N4NbO4Ta3 [Cm, #8]
functional: DFT-r2SCAN
remark: doubtful
conduction-band effective mass: 1.26 m_e

Cl6Tl2W [Fm-3m, #225]
functional: DFT-PBE
bulk elastic modulus: 13 GPa

Ge2HfSi2Ti [C2, #5]
functional: DFT-PBE
remark: doubtful: it includes the strain energy of another functional's geometry
formation energy: -0.42 eV per atom

MgCr4O8 [F-43m], spins alternating (001) planes
functional: DFT-PBE
magnetic moment per atom: 0.00 μ_B/atom

Ga4PN3 [P-43m]
functional: PBEsol+D3
theoretical band gap Eg: 0.00 eV

platinum monosilicide [Pm-3m, #221], under 12 GPa
functional: DFT-PBEsol
mean atomic volume: 13.5 A^3/atom
experimental value: PtSi (Pnma) at ambient pressure: volume = 14.79 Å³/atom (diffraction)

AgI5Li4 [R-3m, #166]
functional: PET-MAD-S 1.6 (machine-learned potential)
mean atomic volume: 27.3 A^3/atom

aluminium nitride
functional: MACE-MPA-0 (machine-learned potential)
bulk elastic modulus: 176 GPa
experimental value: bulk modulus = 210 GPa (wurtzite, derived from measured elastic constants)

MoTaTiW [Pmmn, #59], uniaxially strained by +3% along [100]
functional: TPSS
theoretical band gap Eg: 0.00 eV

MoSSe, sheet, +6% equibiaxial in-plane strain
functional: LAK
remark: doubtful
E_vac − E_VBM: 5.38 eV

In3N7Sc4 [C2/m, #12], uniaxially strained by -2% along [010]
functional: DFT-PBE
remark: without LO-TO splitting
highest-frequency Γ mode without LO–TO splitting: 548 cm⁻¹

AgAlCu [Imm2, #44], under 3 GPa
functional: DFT-PBEsol
longest Ag–neighbour distance in the first coordination sphere: 3.213 Å
ΔV/V0: -2.178 %

GaO3Sc [R3, #146]
functional: DFT-PBEsol
remark: doubtful
directional harmonic mean hole mass ⟨1/mh*⟩⁻¹: 2.239 m_e

NbAl5 [P-3m1]
functional: DFT-PBEsol
remark: doubtful: the k-mesh, or the interpolation on it, may be too coarse
a: 2.922 Å
length of lattice vector c: 26.95 Å

B2NP [R-3m, #166]
functional: BLYP
average DOS within approximately ±0.2 eV of the Fermi level: 0.295 states/eV per atom
Fermi-surface average of vF: 8.753 10⁵ m/s

tungsten(IV) sulfide [Pa-3, #205]
functional: rev-vdW-DF2
formation energy: -0.31 eV per atom
experimental value: WS2 (P63/mmc): formation enthalpy = -62 kcal/mol (298 K)

zinc telluride
functional: revPBE+D3(BJ)
theoretical band gap Eg: 1.51 eV
experimental value: band gap = 2.26 eV (298 K)

Nb [Im-3m]
functional: DFT (LDA)
mean atomic volume: 17.2 A^3/atom
experimental value: volume = 18.07 Å³/atom (diffraction)

NiSi4Ti3 [Pm, #6]
functional: DFT-PBEsol
formation energy: -0.62 eV per atom

Au2CuIn3Sn6 [P3m1, #156], +0.8% (0001) biaxial strain
functional: PET-OMat-S (machine-learned potential)
energy relative to the unstrained structure: 0.465 meV/atom
average in-plane stress (σxx + σyy)/2 (tensile > 0): 0.349 GPa

lanthanum aluminium oxide [I4/mcm, #140]
functional: revTPSS
theoretical band gap Eg: 3.50 eV
experimental value: LaAlO3 (perovskite): band gap = 5.6 eV (d-state bandgap)

La2O10Ti3Zn [I-4m2, #119], +1.6% (110) biaxial strain
functional: DFT-PBE
a: 3.850 Å
length of lattice vector c: 27.84 Å
density ρ: 5.207 g/cc
average nearest-neighbour interatomic distance: 1.999 Å
shortest O–neighbor distance in the first coordination shell: 1.810 Å
longest O–neighbour distance in the first coordination sphere: 1.985 Å

CdMgO4Zn2 [Pmm2, #25], ε_biax = -3% in the (100) plane, all other strains zero
functional: DFT (LDA)
lowest ω_opt(Γ) (< 0 if imaginary): 58.16 cm⁻¹

CHfMo2N2 [P-3m1, #164]
functional: MACE-MPA-0 (machine-learned potential)
bulk elastic modulus: 274 GPa

ZrSiC2 [P63mc]
functional: DFT-PBEsol
elastic constant C13: 124.5 GPa
elastic constant C33: 253.1 GPa
elastic constant C44: 16.15 GPa

titanium monoaluminide [Pm-3m, #221], lattice parameters set to TiCu values
functional: DFT-PBE
average DOS within approximately ±0.2 eV of the Fermi level: 1.030 states/eV per atom
Fermi-surface average of vF: 2.910 10⁵ m/s

neodymium oxide bromide [Cmme, #67]
functional: DFT-PBEsol
remark: doubtful: the gap is so narrow that the bands may be inverted
conduction-band effective mass: 4.90 m_e

CeRu2Si2 [I4/mmm, #139], uniaxially strained by -3% along [100]
functional: PET-OMat-S (machine-learned potential)
energy relative to the unstrained structure: 7.405 meV/atom
uniaxial tensile stress (negative in compression): -4.453 GPa

AlGaIn6N8 [Pm, #6]
functional: DFT-PBE
a: 6.025 Å
b-axis length: 3.477 Å
length of lattice vector c: 11.34 Å
density ρ: 6.275 g/cc
average nearest-neighbour interatomic distance: 2.078 Å
cell angle beta (conventional cell): 90.01 °

BaO6SrZr2 [P4/mmm, #123], -0.8% (110) biaxial strain
functional: rigid-ion Morse (force field)
energy relative to the unstrained structure: 2.026 meV/atom
average in-plane stress (σxx + σyy)/2 (tensile > 0): -2.821 GPa

BrClGe4P2, sheet, uniaxial ΔL/L0 = +3% along the in-plane direction orthogonal to a shortest lattice vector
functional: DFT (LDA)
remark: doubtful
directional harmonic mean hole mass ⟨1/mh*⟩⁻¹: 2.378 m_e

SSeZn2 [R-3m, #166]
functional: SevenNet-0 (machine-learned potential)
mean atomic volume: 18.0 A^3/atom